Simulation summary

ordered Hf0.5Ti0.5O2 [I4_1/amd], on the lattice of HfSiO4 | r²SCANh | theoretical VBM–CBM gap: 5.48 eV [experiment: Hf0.5Ti0.5O2 (orthorhombic, Pbcn): optical gap 3.42 eV (film, annealed, indirect allowed transition, XPS Hf:Ti 0.38:0.62, optical absorption)]
Cs2KRbAu4Se4 [Imm2], +1% uniaxial strain along [100] | HISS | theoretical VBM–CBM gap: 2.87 eV
C4HfNbTa2 [Pmmm], on the lattice of VTa2NbC4 | r2SCAN | theoretical VBM–CBM gap: 0.00 eV
Al4GeHfO10 [Amm2], at 10 GPa | r2SCAN | theoretical VBM–CBM gap: 5.06 eV
ZrTiO4 [C2], -3% biaxial strain in the (001) plane | DD-PBE0 | theoretical VBM–CBM gap: 4.23 eV [experiment: unstrained ZrTiO4 (alloy, Pbcn): band gap 3.65 eV (diffuse reflectance at room temperature)]
H2NNa [P-42_1m], -1.5% biaxial strain in the (001) plane | HSE06+D3 | theoretical VBM–CBM gap: 4.10 eV
TaOsRh2 [C2/m] | vdW-DF | theoretical VBM–CBM gap: 0.00 eV
IrRu3 [P63/mmc] | HISS | theoretical VBM–CBM gap: 0.00 eV
ZnZr6Sn [P-6m2] | MS-B86bl | theoretical VBM–CBM gap: 0.00 eV
AlCa2NbO6 [I4/m] | optPBE-vdW | theoretical VBM–CBM gap: 3.36 eV
NiZn [R-3m] | HSE06 | theoretical VBM–CBM gap: 0.00 eV
Ta2Nb2V2AsP5 [Cm] | LDA | theoretical VBM–CBM gap: 0.00 eV